First-principles data

Zn substituting for Au (site 1 of 3) in AuSnSb [R3] (1 in 12) was studied in r2SCAN+SOC, where its substitution energy equals 0.25 eV.
Within MACE-MPA-0 (machine-learned potential), Be substituting for Te in TeO3 [R-3c] (1 in 8) is found to have a substitution energy of 4.17 eV.
Within MS0, LaNbPO (100) [P4/nmm] (t_film = 6.0 Å) is found to have a density of states within about 0.2 eV of the Fermi level of 0.673 states/eV per atom.
A (110)-oriented film of cadmium tin antimonide CdSnSb2 (~14 Å thick, outermost Sb replaced by Bi) was studied in DFT (PBEsol), where its mean distance to the nearest neighbour equals 2.801 Å, its height between the outermost atoms equals 12.68 Å and its distance from a replaced site to the nearest atom of the rest of the film equals 2.812 Å.
Within rMS-RPBEl, the lanthanum copper oxide LaCuO3 [R-3c] is found to have a density of states within about 0.4 eV of the Fermi level of 0.239 states/eV per atom.
Within DFT (PBEsol), the (100) surface of strontium silver germanide Sr2Ag2Ge [C2/c] (t_film = 9.8 Å) is found to have a work function of 2.40 eV.
Ba2LaRuO6 [R-3] was studied in HSE12 (remark: not the ground state), where its computed widest gap near the Fermi level equals 2.882 eV, its computed gap between filled and empty levels equals 2.882 eV and its largest spin moment on one atom equals 1.954 μB. Measurements on Ba2LaRuO6 (P-1) find an ordered moment of 1.96 μB (powder, for Ru, neutron diffraction).
Within hybrid DFT (HSE06), the hafnium zirconium aluminum arsenide HfZr5AlAs2 [Amm2] is found to have a computed band gap of 0.00 eV.
Within PET-OMAD-S (machine-learned potential), CaInClBr2 [Cmcm] is found to have a volume of 29.8 Å³ per atom.
Within WC, the (110) surface of Au5In intermetallic [P2/m] (t_film = 8.5 Å) (remark: doubtful: it includes the strain energy of another functional's geometry) is found to have a surface energy of 1.32 J/m².
A neutral V(Ag) center (site 3 of 3) in PtAg5 intermetallic [P4/mmm] (platinum-rich, 24 atoms/cell) was studied in DFT (LDA) (remark: doubtful: it includes the strain energy of another functional's geometry), where its formation energy equals 1.83 eV.
A neutral Se vacancy (site 7 of 7) in Hf4Se7Te [P3m1] (36-atom cell, from the pure elements) was studied in r2SCAN+D3(BJ), where its formation energy equals 4.23 eV.
Mn3Ga2Al intermetallic [Cmmm] was studied in DFT (r2SCAN), where its lattice constant a equals 3.798 Å, its lattice constant b equals 11.41 Å and its lattice constant c equals 3.729 Å.
A neutral V(S) center (site 1 of 2) in Y4SiSeS2 [P2/m] (supercell size: 32 atoms) was studied in r2SCAN-L, where its density of states within about 0.4 eV of the Fermi level equals 0.364 states/eV per atom.
A neutral V(Pb) center (next to 5 Se and 1 Te) in Pb2Sn8Se5Te5 [P1] (40-atom cell, μ_i = μ_i(pure element)) was studied in SevenNet-l3i5 (machine-learned potential), where its formation energy equals 0.77 eV.
Within DFT (PBEsol), Th2N2S (11-20) [P-3m1] (t_film = 4.0 Å) is found to have a surface energy of 1.24 J/m².